{"compound": "BaMgTl2Cl6", "space_group": "R-3", "system": "on the lattice of SrMgTl2Cl6", "method": "hybrid DFT (HSE06)", "calculated minimum vertical band gap [eV]": 5.133}
{"compound": "matlockite-type BaFBr", "space_group": "P4/nmm", "lab value": "optical gap 7.6 eV (excitation spectrum threshold)", "method": "hybrid DFT (HSE06)", "calculated minimum vertical band gap [eV]": 6.098}
{"compound": "tetragonal In₄N₂PAs", "space_group": "No. 82", "method": "vdW-DF2", "lowest zone-center optical phonon frequency (negative if imaginary) [cm⁻¹]": 67.90}
{"compound": "Sc3Co6ZnIn2", "space_group": "C2/m", "method": "PET-OMat-S (machine-learned potential)", "polycrystalline shear modulus in the Voigt-Reuss-Hill approximation [GPa]": 55.99, "Young's modulus (Voigt–Reuss–Hill average) [GPa]": 146.9, "Poisson's ratio (Voigt–Reuss–Hill average)": 0.312, "polycrystalline longitudinal sound velocity [km/s]": 5.226, "polycrystalline transverse sound velocity [km/s]": 2.731, "Debye characteristic temperature from elastic data [K]": 373.5}